DFT results

crystal & space group & system & functional & remark & calculated lowest direct band-gap energy E_dir [eV] & expt. \\
\hline
SnPb2S3 & Immm & (010) surface, 8.8 Å film & GGA-PBEsol & - & 0.542 & - \\
2H-SiC & P63mc & (10-10) surface, 16.0 Å film, hydrogen-capped & HSE & - & 3.942 & bulk SiC (cubic, F-43m): smallest direct gap = 6.0 eV (300 K) \\
MgPb4SnS6 & P2/m & - & HSE & - & 0.539 & - \\
ferroelectric LiNbO3 & R3c & (11-20) slab, 7.7 Å film & GGA-PBEsol & - & 2.895 & bulk LiNbO3 (R3c): smallest direct gap = 4.12 eV (optical absorption) \\
wurtzite AlP & P63mc & (10-10) surface, 10.1 Å film & GGA-PBEsol & - & 1.835 & bulk AlP (zincblende, F-43m): smallest direct gap = 3.63 eV (at zone centre, extrapolated to 0 K) \\
hydrophilite (CaCl2) & - & (001) slab, 4.1 Å film & HSE & - & 6.850 & bulk CaCl2 (Pnnm): band gap = 10.5 eV (single crystal, XPS and quantum yield) \\
ScAlN2 & C2/m & (010) surface, 7.6 Å film & LAK & - & 1.229 & - \\
RbLiF2 & C2/c & (001) surface, 7.7 Å film & HSE06@PBE & - & 7.073 & - \\
ScBi2SbTe6 & Cm & - & SCAN & - & 0.764 & - \\
ordered CdSe0.5Te0.5 & P3m1 & (11-20) slab, 6.7 Å film & PBE0@PBE & - & 3.143 & - \\
LiH & Fm-3m & (110) slab, 5.7 Å film & HSE & - & 4.418 & - \\
ordered Hf0.8Zr0.2Se2 & C2/m & - & r²SCAN & - & 1.105 & - \\
Rb2SnF6 & P-3m1 & (10-10) slab, 16.1 Å film & GGA-PBE & - & 5.177 & - \\
SbAsP2 & P1 & sheet, 1 layer & r²SCAN+D3(BJ) & - & 0.769 & - \\
ordered InSe0.5S0.5 & R3m & 2D sheet, 2 layers & PBE+D3 & - & 1.245 & - \\
rutile SnO2 & P42/mnm & (100) surface, 7.2 Å film & HSE06@PBE & - & 3.100 & bulk SnO2 (rutile, P42/mnm): band gap = 3.8 eV (powder, UV-vis-NIR diffuse reflectance) \\
BiSb3Se2Te4 & Cm & sheet, 2 layers & r²SCAN+D4 & - & 0.583 & - \\
ordered AlTe0.5Se0.5 & R3m & 2D sheet, 2 layers & HSE & - & 2.683 & - \\
BiSb3Te6 & Pm & - & HSEsol & - & 0.195 & BiSb3Te6 (alloy, R-3m): band gap = 0.17 eV (FTIR absorption edge) \\
2H-SnS2 & - & 2D sheet, 2 layers & r²SCAN+D3(BJ) & - & 2.078 & bulk SnS2 (P-3m1): smallest direct gap = 2.88 eV (optical measurement) \\
InSe & R3m & - & LDA (VWN) & doubtful: the gap is so narrow that the bands may be crossed or inverted & 0.124 & smallest direct gap = 1.35 eV (rhombohedral) \\
AlSb & F-43m & (110) surface, 10.9 Å film & GGA-PBE & - & 1.188 & bulk AlSb (F-43m): smallest direct gap = 2.2 eV \\
Ba2OS & P3m1 & - & HSE06@PBE & - & 3.753 & - \\
LiGe2N3 & Cmc21 & (110) slab, 14.3 Å film & r²SCAN & - & 3.033 & LiGe2N3 (Cmc21): optical gap = 3.9 eV (at room temperature, by diffuse reflectance, on a powder) \\
GeSb2Se2Te2 & R3m & - & PBE+rVV10L & - & 0.503 & - \\
1T-HfS2 & P-3m1 & 2D sheet, 2 layers & HSE & - & 2.915 & - \\
vacancy-ordered double perovskite Cs2SnBr6 & - & - & r²SCAN & - & 1.819 & - \\
3R-MoTe2 & - & - & LDA (VWN) & - & 1.069 & MoTe2 (P63/mmc): smallest direct gap = 1.06 eV (spectroscopic ellipsometry) \\
B3NP2 & Imm2 & (100) slab, 6.0 Å film & vdW-DF-cx & - & 1.288 & - \\
PAsO4 & Pnma & 2D sheet, 1 layer & HSE06@PBE & - & 6.375 & - \\
anosovite-type Ta3N5 & - & - & GGA-PBE & - & 1.457 & - \\
zinc-blende AlN & - & (110) slab, 15.5 Å film & r²SCAN+D3(BJ) & - & 3.524 & AlN (F-43m): smallest direct gap = 5.93 eV (film, spectroscopic ellipsometry) \\